3R-calcium disilicide, (101̄1) face, d_slab = 16.1 Å
functional: r2SCAN meta-GGA
calculated energy gap: 0.00 eV
experimental value: bulk CaSi2 (3-layer polytype, R-3m): band gap = 0 eV (metallic, no gap)

Hf2ZrTiS8, sheet
functional: DFT (PBEsol)
cell parameter a: 3.556 Å
b lattice parameter: 12.29 Å
vertical height h between the lowest and highest atoms: 2.966 Å

Al₆Co, film, in (001) orientation,, ~13 Å thick, outermost Al replaced by Ga
functional: DFT (PBE)
N(E) within ~0.2 eV of EF: 0.450 states/eV per atom

trigonal Mo₂S₃Se in P3m1, Seᵢ× center, 24-atom cell, chemical potentials of the pure elements
functional: PET-OMat-S+D3(BJ) (machine-learned potential)
defect formation enthalpy ΔHf: 3.02 eV